Simulation summary

Within DFT (PBEsol), B2 WMo (Pm-3m) is found to have an electron-phonon coupling constant λ of 0.355 and an electrons' mean free path at 300 K of 14.19 nm.

B2 RuHf was studied in r2SCAN meta-GGA, where its electron-phonon coupling constant λ equals 0.103 and its electrons' mean free path at 300 K equals 52.16 nm.

Within r2SCAN meta-GGA, C15 V₂Ta (remark: doubtful) is found to have an electron-phonon coupling constant λ of 1.170 and an electrons' mean free path at 300 K of 1.420 nm.

Within DFT (PBEsol), fluorite-type Ga₂Pt (at 4 GPa) is found to have an electron-phonon coupling constant λ of 0.670 and an electrons' mean free path at 300 K of 7.837 nm.

Within r2SCAN meta-GGA, Cu (No. 225) is found to have an electron-phonon coupling constant λ of 0.125 and an electrons' mean free path at 300 K of 39.81 nm. Measurements on it find an electron–phonon coupling constant of 0.08 (femtosecond pump-probe reflectivity).

Within r2SCAN meta-GGA, Ti3AlB (Pm-3m) is found to have an electron-phonon coupling constant λ of 0.362 and an electrons' mean free path at 300 K of 3.602 nm.

Al (No. 225) (at 9 GPa) was studied in r2SCAN meta-GGA, where its electron-phonon coupling constant λ equals 0.279 and its electrons' mean free path at 300 K equals 39.79 nm. Experimentally, Al (Fm-3m) at ambient pressure has an electron–phonon coupling constant of 0.38 (by McMillan's formula, inverted McMillan formula from Tc and the Debye temperature).

In₂Pt (No. 225) was studied in r2SCAN meta-GGA, where its electron-phonon coupling constant λ equals 0.338 and its electrons' mean free path at 300 K equals 17.27 nm.

Within DFT (PBEsol), IrO2 (P42/mnm) (-1.5% biaxial strain in the (100) plane) is found to have an electron-phonon coupling constant λ of 0.162 and an electrons' mean free path at 300 K of 15.75 nm.

CsCl-type YCu was studied in r2SCAN meta-GGA, where its electron-phonon coupling constant λ equals 0.404 and its electrons' mean free path at 300 K equals 6.560 nm.

Within DFT (PBEsol), LaB6 (Pm-3m) (at 5 GPa) is found to have an electron-phonon coupling constant λ of 0.196 and an electrons' mean free path at 300 K of 27.48 nm. As measured, LaB6 (Pm-3m) at ambient pressure has an electron–phonon coupling constant of 0.33 (by McMillan's formula, from superconducting transition temperature).

Hf (Fm-3m) was studied in DFT (PBEsol), where its electron-phonon coupling constant λ equals 1.095 and its electrons' mean free path at 300 K equals 2.366 nm. As measured, Hf (P63/mmc) has an electron–phonon coupling constant of 0.34 (by McMillan's formula, from Tc and Debye temperature, mu* = 0.13).